Crystal	Space group	System	Theory	Remark	Result	observed
orthorhombic Hf₂ZrTiO₈	C222, #21	+1.6% uniaxial strain along [001]	PBEsol	-	cell volume per atom 13 Å³ per atom	-
L10 NiFe	P4/mmm, #123	-2% biaxial strain in the (001) plane	EAM (force field)	-	E_strained − E_unstrained 5.292 meV/atom; half-trace of the in-plane stress tensor (compression negative) -4.423 GPa	-
Te	Pm-3m	at 4 GPa	r2SCAN	-	cell volume per atom 30 Å³ per atom	Te (P3221) at ambient pressure: volume = 33.77 Å³/atom (diffraction)
monoclinic HfZrO₄ (HZO)	Pc, #7	-	PBEsol	-	calculated E_g^dir 4.199 eV	-
perovskite barium zirconium sulfide	-	+1% biaxial strain in the (100) plane	HSE06@PBE	-	calculated energy band gap 1.7 eV	unstrained BaZrS3 (Pnma): band gap = 1.92 eV (single crystal, 295 K, band-to-band photoluminescence)
rhombohedral PbFe₂HfO₆	R32, #155	-	r2SCAN	not the ground state	magnetic moment 1.0 μ_B/atom	-
cubic TmFe₂In	Fm-3m, #225	-	r2SCAN	-	DOS within ~0.2 eV of E_F 2.409 states/eV per atom; average Fermi velocity 1.296 10⁵ m/s; DOS spin polarization near E_F -79.52 %; largest local magnetic moment (spin contribution) 2.985 μ_B	-
trigonal Ga₂BP₃	P3m1, #156	-	PBEsol	-	average electron effective mass 0.38 m_0	-
orthorhombic SnCSi₂O₈	Pmmm, #47	-	vdW-DF-cx	doubtful: it includes the strain energy of another functional's geometry	ΔH_f -1.4 eV/atom	-
tetragonal CoNi₆O₈	I4/mmm, #139	-	PBE+U	-	lattice constant a 5.900 Å; length of lattice vector c 8.319 Å	-
trigonal MgZn₃O₄	P3m1, #156	-1% uniaxial strain along [0001]	HSE06@PBE	-	calculated energy band gap 2.9 eV	Mg0.25Zn0.75O (alloy, wurtzite, P63mc): band gap = 3.8 eV (film, 300 K, optical absorption)
rhombohedral Sc₂InGaO₆	R3, #146	+1% biaxial strain in the (0001) plane	r2SCAN	-	lattice constant a 5.355 Å; length of lattice vector c 14.07 Å; theoretical density 5.281 g cm⁻³; mean nearest-neighbour distance 2.039 Å; shortest O nearest-neighbour distance 1.975 Å; distance from oxygen to the furthest atom in its first coordination sphere 2.298 Å	-